When GaNbZr (space group I4/mmm, #139) is calculated with r2SCAN+rVV10, the volume is 18.7 Å³ per atom.
We ran HSE06+D3 on Ag2InGaTe4 (space group I-4) and found that its calculated least direct gap is 1.27 eV, its calculated band gap with spin-orbit coupling is 1.03 eV, its density is 6.15 g/cm³ and its energy above competing phases is 2 meV/atom. As measured, AgGa0.5In0.5Te2 (alloy, I-42d) has a band gap of 1.16 eV (film, 295 K, optical absorption edge) and a band gap of 1.14 eV (film, optical absorption).
When Rb2HgO2 (space group I4/mmm) is calculated with DFT-r2SCAN, the volume is 24.4 Å³ per atom. Measurements on it find a volume of 24.20 Å³/atom (diffraction).
We ran DFT-r2SCAN on Sc2C (space group P-3m1) and found that its density is 3.13 g/cm³, its energy above competing phases is 26 meV/atom, its cohesive energy is 5.77 eV/atom and its states at Fermi level is 0.44 per eV per atom.
We ran RPBE on the (104) surface of Zr5Hg3 (space group P4/mmm) (slab: large) and found that its adsorption energy of H by RPBE is -1.01 eV.
When Al₁₂Sc₁₁AcN₂₄ (space group Pm, #6) is calculated with DFT-r2SCAN, the formation energy is -1.65 eV per atom.
We ran r2SCAN+U on Y16Mo15PoO48 (space group P-1) and found that its bulk modulus is 181 GPa.
When the (001) surface of InSbSe (space group C2/m) is calculated with r2SCAN+rVV10, the work function is 5.25 eV.
We ran r2SCAN+D4 on AlPt₂Te₆ (space group P-31m, #162) and found that its magnetic moment is 0.00 μB per atom.
We ran r2SCAN+rVV10 on MgAg3Sn (space group R-3m) and found that its bulk modulus is 83 GPa.
We ran DFT-r2SCAN on BiTlS₂ (space group R-3m, #166) and found that its density is 7.26 g/cm³, its energy above competing phases is -19 meV/atom and its cohesive energy is 3.06 eV/atom.
We ran r2SCANh on Al₁₈GaIn₁₇P₃₆ (space group Pm, #6) and found that its volume is 22.7 Å³ per atom.
We ran DFT-r2SCAN on the (20-21) surface of Mo2AlC MAX phase (space group P63/mmc) and found that its surface energy is 2.08 J/m².
We ran DFT-r2SCAN on Cu2ZnGeTe3S (space group Cm) and found that its shear modulus is 28 GPa and its Young's modulus is 73 GPa.
When Mn₆YGe₆ (space group P6/mmm, #191) is calculated with DFT-r2SCAN, the density is 7.49 g/cm³, the energy above competing phases is 36 meV/atom, the cohesive energy is 3.88 eV/atom and the states at Fermi level is 0.26 per eV per atom.
We ran DFT-r2SCAN on PrSi (space group Pnma) and found that its volume is 24.8 Å³ per atom.